Computed values

ordered LaAl0.75Ga0.25 (C2/m) was studied in DFT (PBEsol), where its formation energy equals -0.45 eV per atom.

As measured, unstrained Ta2O5 (Amm2) has a band gap of 4.0 eV (powder, diffuse reflectance). Within r2SCAN meta-GGA, Ta2O5 (ditantalum pentoxide) (C2/m) (+0.8% [001] uniaxial strain) (remark: doubtful: it relaxed to a cell whose proportions differ from the given one's by over 8%) is found to have a computed smallest direct gap of 3.769 eV.

As measured, TiRu2Si (Fm-3m) has a = 5.96 Å (L2_1, powder, XRD Rietveld refinement). titanium ruthenium silicide (TiRu2Si) (Fm-3m) was studied in r2SCAN meta-GGA, where its lattice constant a equals 5.966 Å, its density equals 8.698 g/cm³, its mean distance to the nearest neighbour equals 2.583 Å, its shortest distance from Ru to its first shell of neighbours equals 2.583 Å and its longest distance from Ru to its first shell of neighbours equals 2.583 Å.

Within DFT (PBEsol), BaRuF6 (R-3m) is found to have a net magnetic moment of 0.25 μB per atom.

RbFeO6I (P312) (at p = 5 GPa) was studied in HLE17, where its net magnetic moment equals 0.22 μB per atom.

Within DD-r2SCANH, AgBiSiSe4 (C2) (C2 ordering) (remark: doubtful: the cells may differ in a second way, such as a distortion that only some of them made, so their differences needn't come from the stated change) is found to have a computed band gap of 1.77 eV.

ordered Cs0.5Rb0.5Te0.5Se0.5 (P3m1) was studied in vdW-DF-cx (remark: doubtful), where its hole mass (harmonic mean over directions) equals 1.491 m_e.

Within OFR2, Sr2PdAg intermetallic (P4/mmm) is found to have a volume of 26.8 Å³ per atom.

Experiment gives CdTiO3 (R-3) at ambient pressure a volume of 11.85 Å³/atom (diffraction). Within PET-OMAD-S (machine-learned potential), ilmenite cadmium metatitanate (R-3) (at p = 4 GPa) is found to have a volume of 11.4 Å³ per atom.

Experiment gives unstrained Li6UO6 (R-3m) a = 8.338, c = 7.352 Å (diffraction). Li6UO6 (hexalithium uranate) (R-3m) (+2% [1-100] uniaxial strain) was studied in r2SCAN meta-GGA, where its lattice constant a equals 8.476 Å, its lattice constant c equals 7.332 Å, its density equals 4.163 g/cm³, its mean distance to the nearest neighbour equals 1.953 Å, its shortest distance from U to its first shell of neighbours equals 2.092 Å and its longest distance from U to its first shell of neighbours equals 2.102 Å.

hexagonal trinickel nitride was studied in PET-OMat-S (machine-learned potential), where its volume equals 9.8 Å³ per atom.

ordered Al0.25Ga0.75SCl (Cm) was studied in rVV10, where its shear modulus (Hill average) equals 12.75 GPa, its Young's modulus (Hill average) equals 32.50 GPa and its Poisson's ratio (Hill average) equals 0.274.

Within HSE06+D3, ordered Sn0.5Ge0.5S0.5Se1.5 (P3m1) (biaxially strained by +0.8% in the (0001) plane) is found to have a strain normal to the (0001) plane of -0.359 %.

Within GW (G0W0@r2SCAN), C10H8N2S2 (P21/c) is found to have a computed smallest direct gap of 5.149 eV.

CrN (chromium(III) nitride) (P63/mmc) was studied in TPSS, where its density of states within about 0.2 eV of the Fermi level equals 0.687 states/eV per atom.

lithium bismuth oxide (Li3BiO4) (I-43m) (in the Li3NbO4 lattice) was studied in DD-RSH-CAM, where its onset of strong absorption (10 per μm) equals 4.707 eV, its reflectance at 589 nm equals 10.01 %, its refractive index at 589 nm equals 1.925, its extinction coefficient at 589 nm equals 0.000, its refractive index at 193 nm equals 2.213 and its extinction coefficient at 193 nm equals 0.614.

Within r2SCAN meta-GGA, ZrSeTe (I212121) is found to have an onset of strong absorption (10 per μm) of 1.935 eV, a reflectance at 589 nm of 30.07 %, a refractive index at 589 nm of 3.348, an extinction coefficient at 589 nm of 0.497, a refractive index at 193 nm of 1.533 and an extinction coefficient at 193 nm of 1.149.

Within HSE06 hybrid DFT, Ca2LiAuIn4 (Amm2) is found to have a volume of 24.1 Å³ per atom.

Within PET-OMat-S (machine-learned potential), Ga6Se3S2 (R-3m) is found to have a formation energy of -0.35 eV per atom.

palladium indium fluoride (PdInF6) (P21/c) was studied in PET-MAD-S 1.6 (machine-learned potential), where its shear modulus (Hill average) equals 22.51 GPa, its Young's modulus (Hill average) equals 54.99 GPa, its highest zone-centre vibration of the computed cell equals 575.2 cm⁻¹, its energy relative to the P-1 order equals -68.83 meV/atom, its Poisson's ratio (Hill average) equals 0.221 and its longitudinal speed of sound in a polycrystal equals 3.502 km/s.

NiCuH6 (R-3) was studied in HSE06 hybrid DFT (remark: doubtful: it includes the strain energy of another functional's geometry), where its formation energy equals 0.36 eV per atom.

Within PET-OMat-S (machine-learned potential), lanthanum titanium aluminum oxide (La3TiAl2O9) (P-3m1) (at p = 3 GPa) is found to have a volume of 11.3 Å³ per atom.

MgNi2Al intermetallic (P4/mmm) was studied in r2SCAN meta-GGA, where its bulk modulus equals 124 GPa.

Within r2SCAN meta-GGA, GdRu2GeSi (I4mm) is found to have a net magnetic moment of 1.43 μB per atom.